Simulation summary

crystal, space group, theory, result, experiment
GaNi₂Sc, "P6₃/mmc, hexagonal", PBE, bulk elastic modulus 121 GPa, -
CaNi12B6, R-3m, r2SCAN, total magnetic moment per atom 0.0 μB/atom, -
KCr2Si2O8, Cm, r2SCAN, formation energy per atom -2.6 eV per atom, -
PbFe₂As₂O₁₀H₂, "C2/m, monoclinic", r2SCAN, V/N 12 Å³ per atom, volume = 11.50 Å³/atom (diffraction)
AuBiSe₂, "P3̄m1, trigonal", HSEsol, computed Eg (direct) 0.69 eV; crystallographic density Dx 9.76 g/cm³, -
barium nickel trioxide (BaNiO₃), "P6₃mc, hexagonal", PBE, crystallographic density Dx 5.92 g/cm³; E_compound − E_competing phases -102 meV atom⁻¹; cohesive energy per atom 4.89 eV per atom, -
Sn₃Bi₂Br₆, "R3̄m, rhombohedral", HSE06, computed Eg (direct) 0.25 eV, -
Na2Si5B50O18, P1, r2SCAN+rVV10, formation energy per atom -1.2 eV per atom, -
MnAcSi, "P4/nmm, tetragonal", r2SCAN, V/N 25 Å³ per atom, -
Fe₃Ca₅O₁₀, "P4/mmm, tetragonal", r2SCAN, maximum local moment m_max 3.53 μ_B; μ_0M_s 0.00 T; Fermi-level spin polarization magnitude 0.0 %; energy gain of the FM state over the most stable alternative spin configuration -92 meV per magnetic atom, -
BaSiH₃, "C2/m, monoclinic", HSE06, total magnetic moment per atom 0.0 μB/atom, -
BiAuNa₂, "Cmcm, orthorhombic", r2SCAN+rVV10, shear modulus 14 GPa; modulus of elasticity 36 GPa, -